Calculated properties

We ran SevenNet-l3i5 (machine-learned potential) on ZnSnO3 (space group C2/m) (remark: without LO-TO splitting) and found that its highest phonon wavenumber at q = 0 (without LO–TO splitting) is 648 cm^-1.
We ran r2SCAN on the (100) surface of SrSnP (space group P4/nmm) (8.6 Å film) and found that its electron work function is 3.3 eV.
When beta-Sn₃N₄ (0001) (film thickness 3.4 Å) is calculated with HSE06, the calculated band-gap energy is 2.3 eV. Experimentally, bulk Sn3N4 (γ, spinel, Fd-3m) has a band gap of 1.6 eV (direct, approximate).
When rhombohedral ScInO₃ (11-20) (space group R3c) (film thickness 8.1 Å) is calculated with PBEsol, the calculated smallest direct gap is 2.096 eV.
We ran SCAN on a neutral W interstitial in scheelite SrWO4 (space group I41/a) (24-atom cell, from the pure elements) (remark: doubtful: it includes the strain energy of another functional's geometry) and found that its E_f is 4.8 eV.
When rhombohedral TiHfCN (11-20) (space group R3m) (film thickness 7.9 Å) is calculated with r2SCAN, the density of states within about 0.2 eV of the Fermi energy is 0.275 states/eV per atom.
We ran PBEsol on a (100) surface slab of TiGa₃ (about 8 Å thick, with germanium in place of the outermost gallium) and found that its mean nearest-neighbour distance is 2.648 Å, its vertical distance between the top and bottom atoms is 6.071 Å and its first-neighbor distance from a substitutional site to the film's host atoms is 2.638 Å.
We ran PBEsol on Na2SbPN4 (space group I-4) and found that its D_calc is 4.057 g/cc, its mean nearest-neighbour distance is 1.892 Å, its unit cell dimension a is 5.281 Å, its c-axis length is 7.476 Å and its P–neighbour distance averaged over the 4 closest atoms is 1.658 Å.
We ran rev-vdW-DF2 on orthorhombic PbI₂ (space group Cmce) and found that its unit cell dimension a is 4.611 Å, its b-axis lattice constant is 7.801 Å, its c-axis length is 14.43 Å, its D_calc is 5.899 g/cc, its mean nearest-neighbour distance is 3.244 Å and its mean interlayer distance is 7.215 Å. Experimentally, PbI2 (2H, P-3m1) has a density of 6.16 g/cm³.
When a Ga_Si center (site 1 of 2) in tetragonal ordered Sn₀.₁Si₀.₄Ge₀.₅ (space group I-4m2) (1 out of 12) is calculated with PBE, the substitution energy E_sub is 0.0 eV.
We ran HSEsol on a neutral Va_S center in stannite Cu₂ZnSnS₄ (calculated in a cell of 32 atoms) and found that its calculated width of the largest electronic gap close to E_F is 1.017 eV and its calculated HOMO-LUMO energy gap ΔE_HL is 1.017 eV.
When the (100) surface of TiMo (space group Cmmm) (7.9 Å film) is calculated with EAM (force field), the surface energy γ is 2.0 J/m².
We ran PBEsol on the (010) surface of InGa3As4 (space group Cm) (10.4 Å film) (remark: doubtful: it includes the strain energy of another functional's geometry) and found that its surface energy γ is 0.6 J/m².
When a neutral Va_Sb center in NiAs-type PtSb (space group P6₃/mmc) (32-atom simulation cell, Sb-rich chemical potentials) is calculated with MACE-MPA-0 (machine-learned potential), the E_f is 1.7 eV.
We ran r2SCAN+rVV10 on the (110) surface of InN (space group F-43m) (14.3 Å film) and found that its E_vac − E_CBM is 5.0 eV. Experimentally, InN (P63mc) has an electron affinity of 5.8 eV.
When rhombohedral ordered Si₀.₅Ge₀.₂₅Sn₀.₂₅ (space group R3m) is calculated with PBE (remark: doubtful), the density of states within about 0.2 eV of the Fermi energy is 0.055 states/eV per atom.
When a neutral Si vacancy (site 1 of 2) in SiO2 (space group P-1) (36-atom cell) is calculated with PBEsol (remark: doubtful: differences from other cells or methods may come from unequal k-meshes, smearings or other settings), the largest atomic spin magnetic moment is 0.796 μB.
We ran PBEsol on tetragonal PtNiGeSi (110) (space group P4mm) (film thickness 4.7 Å) and found that its mean nearest-neighbour distance is 2.410 Å, its separation of the film's two opposite outermost atomic planes is 2.562 Å and its minimum nearest-neighbour distance is 2.369 Å.
We ran PBEsol on a neutral Fᵢ center in hexagonal CdSe (calculated in a cell of 36 atoms) and found that its calculated width of the largest electronic gap close to E_F is 0.590 eV and its calculated HOMO-LUMO energy gap ΔE_HL is 0.000 eV. When undoped CdSe (wurtzite, P63mc) is measured, the band gap is 1.73 eV.
We ran HSE06 on ZnO (10-10) (film thickness 11.4 Å) and found that its IP is 6.9 eV. Experiment gives the (10-10) surface of ZnO (P63mc) an ionisation energy of 7.82 eV ((10-10) face).
When cubic AuAgZn₂ (110) (space group Fm-3m) (film thickness 6.6 Å) is calculated with PBEsol, the surface energy γ is 1.0 J/m².
When trigonal ordered AlAs₀.₅Sb₀.₅ (space group P3m1) is calculated with LAK, the calculated width of the largest electronic gap close to E_F is 1.015 eV and the calculated HOMO-LUMO energy gap ΔE_HL is 1.015 eV.
We ran PW91 on Ge substituting for N (site 3 of 6) in InGa3Al2N6 (space group P3m1) (1 in 18) (remark: doubtful: the moment doesn't fit the electron count, so bands are partly filled on this k-mesh) and found that its net spin magnetisation per cell is 0.625 μB and its largest atomic spin magnetic moment is 0.170 μB.
We ran PBEsol on a neutral Va_W center in a sheet of WTe₂ (calculated in a cell of 36 atoms) and found that its vertical distance between the top and bottom atoms is 3.717 Å, its average outward displacement of the defect's nearest neighbors is -0.141 Å and its maximum host-atom displacement is 0.163 Å.
We ran PBEsol on Cd substituting for B (site 1 of 4) in GaB2As3 (space group P3m1) (1 in 16) and found that its substitution energy E_sub is 0.7 eV.
We ran r2SCAN on Al5PAs4 (space group Imm2) (remark: doubtful: it includes the strain energy of another functional's geometry) and found that its formation enthalpy is -0.6 eV/atom.
When rokühnite (H₄FeO₂Cl₂) is calculated with PBEsol+U (remark: doubtful: it relaxed to a cell whose proportions differ from the given one's by over 8%), the total magnetic moment per atom is 0.4 μ_B/atom. In experiments on it, the saturation moment per atom is 0.4722 μB (in a saturating field, 4 K, static-field magnetization).
When HfTaNbC3 (space group Imm2) is calculated with PET-MAD-S 1.6 (machine-learned potential), the isotropic shear modulus μ (Hill approximation) is 168.0 GPa, the Young's modulus (Voigt–Reuss–Hill average) is 413.9 GPa, the Poisson's ratio ν_H in the Hill approximation is 0.232, the v_L (polycrystal) is 6.399 km/s, the transverse wave speed c_T in a polycrystalline solid is 3.781 km/s and the elastic Debye temperature θ_D is 552.5 K.
When an atomically thin sheet of monoclinic ordered MoSe₀.₅S₁.₅ (space group Cm) (thickness 1 layer) is calculated with PET-OMAD-S+D3(BJ) (machine-learned potential), the cleavage energy E_cl is 0.9 J/m².
When monoclinic HgZn₂SeTe₂ (space group Cm) (+4.5% biaxial strain in the (10-10) plane, indexed on the ordered cell) is calculated with PBEsol, the unit cell dimension a is 7.183 Å, the b-axis lattice constant is 4.501 Å and the c-axis length is 10.98 Å.
We ran RPBE on cubic Mn (111) (space group Fm-3m) (film thickness 14.2 Å) (remark: doubtful) and found that its density of states within about 0.2 eV of the Fermi energy is 1.285 states/eV per atom.
We ran PBE on orthorhombic Ga₂Al₃AsSb₄ (100) (space group Imm2) (film thickness 6.5 Å) and found that its E_vac − E_CBM is 4.7 eV.